Computed values

Calculations on La2Cu4P3 (I-4m2, #119) with MACE-MPA-0 (machine-learned potential) yield a softest optical mode frequency at q = 0 (negative if unstable) of 50.93 1/cm.

Calculations on USbS (P4/nmm) with MACE-MPA-0 (machine-learned potential) yield an elastic stiffness c44 of 45.65 GPa and a νH of 0.224.

With DFT (PBEsol), we obtain for Ga4AlSb2As3 (Imm2) a K0 of 61 GPa.

With MS0, we obtain for Ru4CoAu4 (I4/mmm, #139) (-3.6% biaxial strain in the (100) plane) an electronic density of states near the Fermi level (within about 0.2 eV) of 0.710 states/eV per atom, a degree of spin polarisation around EF of -5.20 % and a maximum atom-resolved spin moment of 2.331 μB.

Calculations on PuSn3 (Pm-3m, #221) with DFT (PBEsol) (remark: not the ground state) yield an electronic density of states near the Fermi level (within about 0.2 eV) of 1.828 states/eV per atom, an avg. Fermi velocity vF of 1.784 10⁵ m/s, a degree of spin polarisation around EF of 72.80 % and a maximum atom-resolved spin moment of 5.093 μB.

With LDA+SOC, we obtain for NiAs-type chromium(II) sulfide (P63/mmc, #194) (on the lattice of NbS) a magnetic moment per atom of 1.31 μB per atom.

Calculations on Ag9Zn2 (C2/m, #12) with DFT (r2SCAN) yield an electronic density of states near the Fermi level (within about 0.4 eV) of 0.259 states/eV per atom.

With DFT (LDA), we obtain for Sc4Ag2AuAl (R-3m) an E_form of -0.51 eV per atom.

With DFT (r2SCAN), we obtain for ZrTiVN3 (P-3m1, #164) (P-3m1 order with 33% unlike pairs) an electronic density of states near the Fermi level (within about 0.4 eV) of 0.534 states/eV per atom and an energy relative to the P3m1 ordering of -3.047 meV/atom.

Calculations on Y2ScGaN4 (C2, #5) with DFT (PBEsol) yield an atomic volume of 12.6 A^3/atom.

With hybrid DFT (HSE06), we obtain for Y2PbC (P63/mmc, #194) an elastic stiffness c33 of 152.9 GPa, an elastic stiffness c44 of 44.59 GPa, a νH of 0.232, a longitudinal sound velocity vl (polycrystalline) of 4.546 km s⁻¹, a polycrystalline shear wave velocity of 2.687 km s⁻¹ and a θD from elastic constants of 312.3 K.

With DFT (r2SCAN), we obtain for Ti4TaAl5 (P4/mmm, #123) (+1.6% biaxial strain in the (001) plane, other dimensions held) an electronic density of states near the Fermi level (within about 0.2 eV) of 0.740 states/eV per atom, an energy relative to the unstrained structure of 7.059 meV/atom and a direction-averaged in-plane stress σip (positive for tension) of 4.609 GPa.

Calculations on Ti6C5N (C2/m, #12) with SevenNet-0 (machine-learned potential) yield a K0 of 274 GPa.

With vdW-DF-C09, we obtain for PdSn4 (Ccce, #68) (+1% uniaxial strain along [100]) an atomic volume of 24.4 A^3/atom. Measurements on unstrained PdSn4 (Ccce) find a volume of 23.55 Å³/atom (diffraction).

Calculations on A15 V3Sn (-2.4% uniaxial strain along [111]) with PET-MAD-S 1.6 (machine-learned potential) yield an energy relative to the unstrained structure of 3.214 meV/atom and a σ (uniaxial, tension positive) of -2.721 GPa.

Calculations on beta-manganese pyrovanadate (-2.4% biaxial strain in the (001) plane, other dimensions held) with DFT (r2SCAN) yield a softest optical mode frequency at q = 0 (negative if unstable) of 97.94 1/cm.